tetragonal LaSbOSe2 [#129]
functional: r2SCAN+rVV10
calculated energy gap including spin-orbit interaction: 0.05 eV
measured: band gap = 1.0 eV (powder, diffuse reflectance)

Ca9CdO10 [C2/m]
functional: HSE06
calculated energy gap including spin-orbit interaction: 5.08 eV

monoclinic ReMgBa2N4 [#11]
functional: HSE06
calculated energy gap including spin-orbit interaction: 0.00 eV

tetragonal AuLaAsO [#129]
functional: r2SCAN
calculated energy gap including spin-orbit interaction: 0.00 eV

monoclinic ZnCu3Ir [#11]
functional: r2SCAN
calculated energy gap including spin-orbit interaction: 0.00 eV

cubic Zr3GeTe3 [#214]
functional: r2SCAN+rVV10
calculated energy gap including spin-orbit interaction: 0.00 eV

rhombohedral Au2SrLi2Sb2 [#166]
functional: r2SCAN
calculated energy gap including spin-orbit interaction: 0.00 eV

tetragonal Sn2GaAu7Sb2 [#139]
functional: r2SCAN
calculated energy gap including spin-orbit interaction: 0.00 eV

Pd4Au3 [C2/m]
functional: r2SCAN
calculated energy gap including spin-orbit interaction: 0.00 eV

monoclinic Sc6P2TeSe3 [#12]
functional: r2SCAN
calculated energy gap including spin-orbit interaction: 0.00 eV

WMnFe4 [F-43m]
functional: r2SCAN
calculated energy gap including spin-orbit interaction: 0.00 eV

orthorhombic Ir4CoFe [#36]
functional: r2SCAN
calculated energy gap including spin-orbit interaction: 0.00 eV

tulameenite (CuPt2Fe)
functional: r2SCAN
calculated energy gap including spin-orbit interaction: 0.00 eV

monoclinic Pt5Pd2Ti2 [#12]
functional: r2SCAN
calculated energy gap including spin-orbit interaction: 0.00 eV

triclinic Ge13Sb13Te32 [#1]
functional: r2SCAN+rVV10
calculated energy gap including spin-orbit interaction: 0.00 eV

monoclinic Ga2Au3Cu2 [#12]
functional: r2SCAN
calculated energy gap including spin-orbit interaction: 0.00 eV

tetragonal PtFe2Ta [#119]
functional: r2SCAN
calculated energy gap including spin-orbit interaction: 0.00 eV

monoclinic IrRh6Ni [#12]
functional: r2SCAN
calculated energy gap including spin-orbit interaction: 0.00 eV

tetragonal AlCd3Pt4 [#123]
functional: r2SCAN
calculated energy gap including spin-orbit interaction: 0.00 eV

monoclinic Pt3PdFe6 [#11]
functional: r2SCAN
calculated energy gap including spin-orbit interaction: 0.00 eV

rhombohedral Sn6LaSr [#166]
functional: r2SCAN
calculated energy gap including spin-orbit interaction: 0.00 eV

tetragonal Pd3MgLa2Sb4 [#115]
functional: r2SCAN
calculated energy gap including spin-orbit interaction: 0.00 eV

orthorhombic ZnIr6Ti5 [#71]
functional: r2SCAN
calculated energy gap including spin-orbit interaction: 0.00 eV

La3YV4O16 [C222]
functional: HSE06
calculated energy gap including spin-orbit interaction: 4.56 eV

tetragonal Au12Mg3Sc [#123]
functional: r2SCAN
calculated energy gap including spin-orbit interaction: 0.00 eV

Ti6Ni5Ir [C2/m]
functional: r2SCAN
calculated energy gap including spin-orbit interaction: 0.00 eV

tetragonal PtNi3Sc2Si4 [#115]
functional: r2SCAN
calculated energy gap including spin-orbit interaction: 0.00 eV

tetragonal Zn4PtLa2Ge3 [#115]
functional: r2SCAN
calculated energy gap including spin-orbit interaction: 0.00 eV

Cm3ReN6 [Cmc21]
functional: r2SCAN
calculated energy gap including spin-orbit interaction: 0.00 eV

monoclinic BiLa6As5 [#12]
functional: r2SCAN+rVV10
calculated energy gap including spin-orbit interaction: 0.00 eV

rhombohedral SnCe3Na4S8 [#166]
functional: r2SCAN
calculated energy gap including spin-orbit interaction: 0.00 eV

tetragonal Ga3AuSc4 [#123]
functional: r2SCAN
calculated energy gap including spin-orbit interaction: 0.00 eV